Computed values

With r²SCAN, we obtain for Al3BN4 [#215] (+1.2% (001) biaxial strain) a mean electron mass of 0.47 electron masses.

Calculations on tantalum diselenide [#194] (+1.5% (0001) biaxial strain) with r2SCAN+rVV10 yield a density of states within about 0.2 eV of the Fermi level of 0.787 states/eV per atom, an energy relative to the unstrained cell of 6.829 meV/atom and a mean in-plane stress, positive in tension of 3.163 GPa.

Calculations on ordered CdS0.5Te0.5 [#156] with LDA yield a density of 5.624 g/cm³, a mean distance to the nearest neighbour of 2.573 Å, a lattice constant a of 4.303 Å, a lattice constant c of 7.081 Å and a mean distance from the Cd site to its 4 nearest neighbours of 2.648 Å.

Calculations on ordered Nb0.5Ta0.5C [#166] with vdW-DF-cx (remark: without LO-TO splitting) yield a top optical phonon of 675 cm⁻¹.

Calculations on Al6N5P [#8] (-1% (001) biaxial strain) with MACE-MPA-0 (machine-learned potential) yield an energy relative to the unstrained cell of 2.014 meV/atom and a mean in-plane stress, positive in tension of -2.725 GPa.

With GFN1-xTB (tight binding), we obtain for ordered Si0.5Ge0.5 [#53] (-1% (001) biaxial strain) a lowest optical phonon at the zone centre (negative if imaginary) of 63.74 cm⁻¹.

Calculations on ordered In1.5Ga0.5O3 [#155] (+2.25% (10-10) biaxial strain) with PBEsol (remark: doubtful) yield a hole mass (harmonic mean over directions) of 1.459 m_e.

Calculations on Cd6S4TeSe [#146] with PBEsol yield a mean electron mass of 0.09 electron masses.

With PBE+D3(BJ), we obtain for Sb2Se2Te [#166] (+2% (0001) biaxial strain) an energy relative to the unstrained cell of 5.333 meV/atom and a mean in-plane stress, positive in tension of 1.525 GPa.

Calculations on Ag2BrI [C2/m] (+2.4% shear strain between [010] and [100]) with PBE+D3(BJ) (remark: doubtful) yield a hole mass (harmonic mean over directions) of 0.533 m_e.

Calculations on ZrCd2 [#139] (+3% (001) biaxial strain) with PBEsol yield a density of states within about 0.2 eV of the Fermi level of 0.701 states/eV per atom, a mean Fermi velocity of 4.887 10⁵ m/s, an energy relative to the unstrained cell of 10.74 meV/atom and a mean in-plane stress, positive in tension of 2.908 GPa.

With r²SCAN, we obtain for Ti2W2AlC3 [#156] (+1% (0001) biaxial strain) a volume of 12.1 Å³ per atom.

Calculations on HfZr2N3 [#10] (-1.5% (001) biaxial strain) with PBE yield a density of states within about 0.4 eV of the Fermi level of 0.309 states/eV per atom, an energy relative to the unstrained cell of 7.489 meV/atom and a mean in-plane stress, positive in tension of -6.807 GPa.

With PBEsol, we obtain for SiC [P63/mmc] a volume of 8.4 Å³ per atom. When SiC (R3m) is measured, the volume is 10.33 Å³/atom (diffraction).

With Buckingham (force field), we obtain for anatase titanium dioxide a volume of 11.3 Å³ per atom. As measured, TiO2 (I41/amd) has a volume of 11.35 Å³/atom (298 K, diffraction).

Calculations on Al2PSb [R-3m] with revPBE+D3(BJ) (remark: without LO-TO splitting) yield a top optical phonon of 334 cm⁻¹.

With PBE, we obtain for La2Ag3Cu3Al4 [#38] a volume of 18.9 Å³ per atom.

Calculations on ordered Ga0.5Al0.5N [#123] with PBEsol yield a density of 5.834 g/cm³ and a mean distance to the nearest neighbour of 2.070 Å.

With LDA, we obtain for chalcopyrite cadmium germanium arsenide a lowest optical phonon at the zone centre (negative if imaginary) of 44.33 cm⁻¹.

With MACE-MPA-0 (machine-learned potential), we obtain for Ca2ZrSnO6 [#123] (remark: without LO-TO splitting) a top optical phonon of 805 cm⁻¹.

With r²SCAN, we obtain for V2O2Se [#109] (4.5 GPa) a volume of 14.4 Å³ per atom.

With PBE, we obtain for a sheet of HfSeTe (+1.2% biaxial strain in its plane) (remark: doubtful: the gap is so narrow that the bands may be crossed or inverted) a calculated band gap of 0.08 eV.

Calculations on Y3Si2Cl [#164] with PET-OMAD-S (machine-learned potential) yield a shear modulus (Hill average) of 34.59 GPa, a Young's modulus (Hill average) of 86.14 GPa, an elastic constant C11 of 95.71 GPa, an elastic constant C12 of 35.77 GPa, an elastic constant C13 of 36.87 GPa and an elastic constant C33 of 96.62 GPa.

Calculations on AlGaSe3 [#12] with r²SCAN (remark: doubtful: it includes the strain energy of another functional's geometry) yield an energy of formation of -0.71 eV per atom.